polar orthorhombic (Pca21) ZrO2 with Mg on 3.12% of the cation sites and Ta on 6.25% of the cation sites, cell and ions relaxed to zero stress, single Zr29Ta2MgO64 SQS cell; PBEsol (remark: not checked against measurements); lattice constant a 5.248 Å; lattice constant b 5.035 Å; lattice constant c 5.060 Å
CsCl-type AlSc; r²SCAN; lattice constant a 3.370 Å; vs expt.: a = 3.45 Å (CsCl type, 298 K)
wurtzite GaN co-doped with Zn (8.33% of cation sites) and Ti (8.33% of cation sites), film orientation (0001), 0% biaxial strain, Ga40Zn4Ti4N48 simulation cell, one quasi-random structure; r²SCAN (remark: not checked against measurements); lattice constant a 3.203 Å; lattice constant c 5.185 Å
perovskite CaTiO3 with 3 Sn for Ti in 8 formula units, one quasi-random cell, stress-free, space group P1, pseudocubic axes a ≤ b ≤ c; PBEsol (remark: not checked against measurements); lattice constant a 3.851 Å; lattice constant b 3.867 Å; lattice constant c 3.871 Å; volume per formula unit 57.62 Å³; mean bond angle at the anions that join octahedra 150.3 degrees; largest deviation of a cell angle from 90° 1.5 degrees
polar orthorhombic (Pca21) Hf0.5Zr0.5O2 with Y on 6.25% of the cation sites and compensating vacancies on 1.56% of the O sites, film orientation (111), 0% biaxial strain, Hf15Zr15Y2O63 simulation cell, one quasi-random structure; LDA (remark: not checked against measurements); lattice constant a 5.201 Å; lattice constant b 5.015 Å; lattice constant c 5.049 Å
polar orthorhombic (Pca21) ZrO2 with Y on 3.12% of the cation sites and Ta on 3.12% of the cation sites, cell and ions relaxed to zero stress, single Zr30YTaO64 SQS cell; r²SCAN (remark: not checked against measurements); lattice constant a 5.289 Å; lattice constant b 5.076 Å; lattice constant c 5.102 Å
polar orthorhombic (Pca21) Hf0.5Zr0.5O2 with La on 6.25% of the cation sites and Ta on 6.25% of the cation sites, (001) film at -2% biaxial strain, one quasi-random Hf14Zr14La2Ta2O64 cell; LDA (remark: not checked against measurements); lattice constant a 5.112 Å; lattice constant b 4.934 Å; lattice constant c 5.130 Å
wurtzite GaN doped with 33.3% La on the cation sites, film orientation (0001), -1% biaxial strain, Ga32La16N48 simulation cell, one quasi-random structure; r²SCAN (remark: not checked against measurements); lattice constant a 3.410 Å; lattice constant c 5.583 Å
polar orthorhombic (Pca21) Hf0.5Zr0.5O2 with Ce on 12.5% of the cation sites, (001) film at 0% biaxial strain, one quasi-random Hf14Zr14Ce4O64 cell; r²SCAN (remark: not checked against measurements); lattice constant a 5.305 Å; lattice constant b 5.105 Å; lattice constant c 5.138 Å
pararammelsbergite (NiAs2), a is the shortest and c the longest lattice vector; r²SCAN; lattice constant a 5.760 Å; lattice constant b 5.838 Å; lattice constant c 11.443 Å; vs expt.: a = 5.753, b = 5.799, c = 11.407 Å (diffraction, on the paper's own axes)
perovskite (SrTiO3)_4 containing 1 substitutional Hf at Ti positions, pseudomorphic (001) layer, equibiaxial strain 0%, crystal symmetry P1, pseudocubic axis convention a ≤ b; PBEsol (remark: not checked against measurements; for one orientation of the dopants); lattice constant a 3.942 Å; lattice constant b 3.942 Å; lattice constant c 3.961 Å; volume per formula unit 61.55 Å³; mean bond angle at the anions that join octahedra 166.0 degrees; largest deviation of a cell angle from 90° 0.1 degrees
polar orthorhombic (Pca21) Hf0.5Zr0.5O2 with Er on 12.5% of the cation sites and compensating vacancies on 3.12% of the O sites, cell and ions relaxed to zero stress, single Hf14Zr14Er4O62 SQS cell; LDA (remark: not checked against measurements); lattice constant a 5.192 Å; lattice constant b 5.032 Å; lattice constant c 5.073 Å
C15 CaAl2 in Fd-3m, cubic; r²SCAN; lattice constant a 7.9829 Å; vs expt.: a = 8.04 Å (C15 (Cu2Mg type), diffraction)
wurtzite ZnO with Mg on 16.7% of the cation sites, (0001) film at +2% biaxial strain, one quasi-random Zn40Mg8O48 cell; LDA (remark: not checked against measurements); lattice constant a 3.259 Å; lattice constant c 5.022 Å
Y-doped layered hexagonal GaN (41.7% of cation sites, layers held flat), cell and ions relaxed to zero stress, single Ga28Y20N48 SQS cell; LDA (remark: not checked against measurements); lattice constant a 3.590 Å; lattice constant c 4.714 Å
rutile TiO2 with 4 F for O and 1 Ti vacancy in 16 formula units, lowest arrangement found, stress-free, space group P1, the ideal rutile cell's axes a ≤ b; r2SCAN+rVV10 (remark: not checked against measurements); lattice constant a 4.599 Å; lattice constant b 4.599 Å; lattice constant c 2.946 Å; volume per formula unit 31.15 Å³; largest deviation of a cell angle from 90° 0.3 degrees
BaTiO3 perovskite with 2 Al on Ti sites and 1 oxygen vacancy per 8 f.u., minimum-energy configuration among those sampled, fully optimized, P4mm symmetry, a ≤ b ≤ c in pseudocubic notation; LDA (remark: not checked against measurements); lattice constant a 3.889 Å; lattice constant b 3.889 Å; lattice constant c 4.007 Å; volume per formula unit 60.60 Å³; mean bond angle at the anions that join octahedra 173.8 degrees
polar orthorhombic (Pca21) ZrO2 with Y on 3.12% of the cation sites, Sc on 3.12% of the cation sites and compensating vacancies on 1.56% of the O sites, stress-free, one quasi-random Zr30YScO63 cell; PBEsol (remark: not checked against measurements); lattice constant a 5.256 Å; lattice constant b 5.060 Å; lattice constant c 5.091 Å
Y-doped layered hexagonal Al0.75Sc0.25N (16.7% of cation sites, layers held flat), epitaxial constraint: wurtzite-phase (0001), biaxial strain +2%, single quasirandom configuration, Al28Sc12Y8N48; LDA (remark: not checked against measurements); lattice constant a 3.401 Å; lattice constant c 4.471 Å
Zn-V codoped zincblende AlN with 25% and 12.5% of the cations replaced, respectively, cell and ions relaxed to zero stress, single Al30Zn12V6N48 SQS cell; LDA (remark: not checked against measurements); lattice constant a 4.393 Å
a (001) superlattice of rutile TiO2 and GeO2, 1 and 3 cation planes in turn, stress-free, space group Cmmm, the ideal rutile cell's axes a ≤ b; LDA (remark: not checked against measurements); lattice constant a 4.426 Å; lattice constant b 4.426 Å; lattice constant c 2.887 Å; volume per formula unit 28.29 Å³; largest deviation of a cell angle from 90° 0.3 degrees
yttrium ruthenium silicide YRu2Si2 in I4/mmm, tetragonal; RPBE; lattice constant a 4.2009 Å; lattice constant c 9.6577 Å; vs expt.: a = 4.158, c = 9.546 Å (ThCr2Si2-type body-centered tetragonal, quoted experimental structure)
Heusler InPd2Y; r²SCAN (remark: the lattice has imaginary phonons at 295 K in one or more functionals); lattice constant a 6.752 Å
perovskite compound LaAlO3, (111) epitaxial film at a biaxial misfit strain of 0%, C2/c phase, pseudocubic axes chosen so that a ≤ b ≤ c; PBEsol (remark: not checked against measurements); lattice constant a 3.771 Å; lattice constant b 3.785 Å; lattice constant c 3.786 Å; volume per formula unit 54.04 Å³; mean bond angle at the anions that join octahedra 168.2 degrees; largest deviation of a cell angle from 90° 0.2 degrees